| Formula | Space group | System | observed | Theory | Remark | Result |
|---|---|---|---|---|---|---|
| Ti2GeSi3 | C2 | - | - | LDA | - | density of states within about 0.2 eV of the Fermi level 0.364 states/eV per atom |
| MgZnO2 | R-3m | - | - | PBE | - | energy relative to the Pmn21 structure 41.89 meV/atom |
| MoRu3 | P3m1 | +3% uniaxial strain along [0001] | - | PET-OMAD-S (machine-learned potential) | - | energy relative to the unstrained cell 15.74 meV/atom; uniaxial stress, positive in tension 12.20 GPa |
| AlVO4 | I-4m2 | +1% biaxial strain in the (100) plane | - | TASK | - | calculated band gap 1.01 eV |
| In4P2NSb | R3m | - | - | PBEsol | - | density of states within about 0.2 eV of the Fermi level 0.117 states/eV per atom |
| In2MnFeO6 | P-6m2 | +2.25% shear strain between [0001] and [1-100] | - | LDA | - | magnetic moment 0.86 μB/atom |
| Sr2BiTaO6 | Pmm2 | - | - | PBE0 | - | calculated smallest direct gap 3.884 eV |
| BiSe2 | Pa-3 | - | - | GFN1-xTB (tight binding) | - | volume 26.8 Å³/atom |
| Ga5P2As3 | I-4m2 | -2.4% biaxial strain in the (001) plane | - | PBE | - | hole mass (harmonic mean over directions) 0.159 m_e; energy relative to the unstrained cell 10.16 meV/atom; mean in-plane stress, positive in tension -3.045 GPa |
| Ti2WSi2Ge4 | C2 | - | - | MS2 | - | density of states within about 0.2 eV of the Fermi level 0.293 states/eV per atom |
| SnReSe2Te2 | Pm | - | - | r²SCAN | - | density of states within about 0.2 eV of the Fermi level 0.442 states/eV per atom |
| Ga5Al3Te8 | P3m1 | - | - | LDA | doubtful: the gap is so narrow that the bands may be inverted | electron effective mass 0.29 m_e |
| chalcopyrite ZnGeAs2 | I-42d | - | volume = 22.40 Å³/atom (diffraction) | CHGNet 0.3.0 (machine-learned potential) | - | volume 23.8 Å³/atom |
| TiCrC2 | R-3m | +1.6% biaxial strain in the (11-20) plane | - | PBEsol | - | lattice constant a 2.958 Å; lattice constant c 14.65 Å; density 5.631 g/cm³; mean distance to the nearest neighbour 2.063 Å; shortest distance from C to its first shell of neighbours 2.043 Å; longest distance from C to its first shell of neighbours 2.144 Å |
| HfSn3O8 | I-42m | at 5 GPa | - | optB88-vdW | - | hole mass (harmonic mean over directions) 1.641 m_e |
| SnBiSbTe4 | - | sheet, +3% uniaxial strain in its plane, at right angles to a shortest lattice vector | - | LAK | - | electron effective mass 0.18 m_e |
| LiC | Immm | -1% biaxial strain in the (001) plane | - | PBE | - | longest distance from C to its first shell of neighbours 1.257 Å; strain normal to the (001) plane 0.337 % |
| In2GaAlN4 | Pm | +2% uniaxial strain along [010] | - | r²SCAN | - | longest distance from Al to its first shell of neighbours 2.001 Å; mean transverse strain -0.547 % |
| Cs2RbYF6 | Fm-3m | - | - | LDA | without LO-TO splitting | highest zone-center phonon 519 cm-1 |
| ZnSiO3 | C2/m | -0.8% biaxial strain in the (010) plane | unstrained ZnSiO3 (C2/c): volume = 11.05 Å³/atom (diffraction) | vdW-DF2 | - | volume 10.2 Å³/atom |
| CsKPtF6 | F-43m | +1% uniaxial strain along [111] | - | PBEsol | - | calculated smallest direct gap 2.669 eV |
| PbZnSe2 | P3m1 | - | - | GLLB-SC | - | electron effective mass 0.39 m_e |
| CaMgAsI | Pmm2 | +1% biaxial strain in the (001) plane | - | PBEsol | - | lattice constant a 4.543 Å; lattice constant b 4.756 Å; lattice constant c 6.655 Å; density 3.074 g/cm³; mean distance to the nearest neighbour 2.727 Å; shortest distance from Ca to its first shell of neighbours 2.790 Å |
| Si2GeN4 | P2_1/m | +2.4% shear strain between [100] and [010] | - | HSE06@PBE | - | calculated band gap 4.96 eV |
| Ag2SiO3 | Pmmn | - | - | PBEsol | - | lowest optical phonon at the zone centre (negative if imaginary) 36.09 cm⁻¹ |
| AlVAs2I2 | Cm | - | - | PBE+D3(BJ) | - | volume 26.0 Å³/atom |
| LaAgPbSb | P4/nmm | +3% biaxial strain in the (110) plane | - | LDA | - | density of states within about 0.2 eV of the Fermi level 0.517 states/eV per atom; energy relative to the unstrained cell 15.41 meV/atom; mean in-plane stress, positive in tension 3.057 GPa |
| HfZrSe4 | - | free-standing 2D crystal, +2.4% uniaxial strain in its plane, at right angles to a shortest lattice vector | - | HSEsol | - | electron affinity 4.99 eV |
| Nb2VN3 | P-6m2 | +3.6% biaxial strain in the (0001) plane | - | LDA | - | density of states within about 0.4 eV of the Fermi level 0.277 states/eV per atom |
| Ba2CoMoO6 | Fm-3m | +2% biaxial strain in the (001) plane | - | SevenNet-l3i5 (machine-learned potential) | - | energy relative to the unstrained cell 1.299 meV/atom; mean in-plane stress, positive in tension 1.635 GPa |
| LiRuN | P6_3mc | - | - | PBE | doubtful | static dielectric constant 30.3 |
| VMoN2 | P3m1 | P3m1 order with 19% unlike pairs | - | PBE | - | formation energy -0.84 eV/atom |